HSE06 gives Pd4Ag2Hg (Immm) an atomic volume of 16 Å³/atom.

r2SCAN predicts that Cr2NiZn (P4/mmm) has an atomic volume of 13 Å³/atom.

r²SCAN+D3(BJ) gives C9H5N (P-1) (at 1.5 GPa) an atomic volume of 10 Å³/atom. Measurements on C9H5N (P-1) at ambient pressure find a volume of 11.57 Å³/atom (173 K, diffraction).

r2SCAN predicts that TaNbAs2 (Imm2) (+1.2% biaxial strain in the (001) plane) has an atomic volume of 18 Å³/atom.

r²SCAN+rVV10 gives monoclinic Pt2WS3Se3 (#8) an atomic volume of 20 Å³/atom.

r²SCAN+rVV10 predicts that monoclinic ordered ZrPtSe2.5Te1.5 (#6) has an atomic volume of 25 Å³/atom.

r2SCAN gives hexagonal Mn-Ru compound Mn5Ru (#189) an atomic volume of 11 Å³/atom.

SevenNet-0 (machine-learned potential) predicts that orthorhombic Zr-Ag-Tl-Sn compound Zr2Ag2Tl3Sn (#69) has an atomic volume of 23 Å³/atom.

PBEsol predicts that Co (Fm-3m) (-3% uniaxial strain along [001]) has an atomic volume of 10 Å³/atom. Experimentally, unstrained Co (Fm-3m) has a volume of 11.17 Å³/atom (diffraction).

PET-MAD-S 1.6 (machine-learned potential) gives orthorhombic barium silver gold oxide Ba4AgAuO6 (#63) (at 20 GPa) an atomic volume of 15 Å³/atom.

PET-OMat-S (machine-learned potential) predicts that monoclinic Zn3Fe3Sc6BC2 (#12) has an atomic volume of 15 Å³/atom.

PBEsol predicts that UCo5Si3 (P4/mmm) (+1.5% biaxial strain in the (001) plane) has an atomic volume of 13 Å³/atom.